Simulation summary

At the r2SCAN level, hexagonal La2Ru12P7 [P-6] shows a volume per atom of 14.6 Å^3/atom.

According to r2SCAN, CrCoPt2 [P4/mmm] has a volume per atom of 13.9 Å^3/atom. Experimentally, it has a volume of 13.66 Å³/atom (diffraction).

According to r2SCAN, hexagonal MgZr6Pb [P-6m2] has a theoretical E_gap of 0.00 eV.

According to r2SCAN, cubic perovskite RbUO3 has a largest local moment of 0.93 μB, a saturation magnetic polarisation J_s of 0.00 T and an energy change from FM to the most stable non-FM ordering of -15 meV per magnetic atom. In experiments on it, the ordered moment is 0.2 μB (for U, roughly, at a low temperature, by neutron diffraction, on a powder).

According to r2SCAN+rVV10, YZnAsO [P4/nmm] has a net magnetization of 0.00 μB/atom.

At the r2SCAN+rVV10 level, monoclinic Ag2In2GeSe6 [Cc] shows a ρ of 5.73 g/cm3, a signed distance to the hull of all other phases (positive above) of 7 meV atom⁻¹ and a crystal binding energy relative to isolated atoms of 3.34 eV/atom.

At the r2SCAN level, the (130) surface of Er2Rh3Ga5 [Ibam] shows a work function φ of 3.97 eV.

According to r2SCAN+U+rVV10, monoclinic Cr3(PO4)2 [P21/c] has a net magnetization of 0.00 μB/atom.

At the r2SCAN+rVV10 level, a neutral Cd vacancy in MgCd2Te3 [Cc] shows a vacancy-induced change in total magnetic moment of 0.00 μB.

According to r2SCAN, double perovskite Sr2CaTeO6 (11-3) (remark: perhaps lowered by a distortion) has a surface energy γ of 1.39 J/m^2.

At the the study of adsorption in BEEF-vdW (on RPBE's structures) level, A15 Nb3Sn (100) shows a BEEF-vdW error estimate for E_ads(H) of 0.06 eV, a Bayesian error estimate for the OH adsorption energy (BEEF-vdW) of 0.23 eV and a Bayesian error estimate (BEEF-vdW) for the difference in hydrogen and OH adsorption energies of 0.21 eV.

According to r2SCAN+rVV10, Heusler ScNi2In has a net magnetization of 0.00 μB/atom.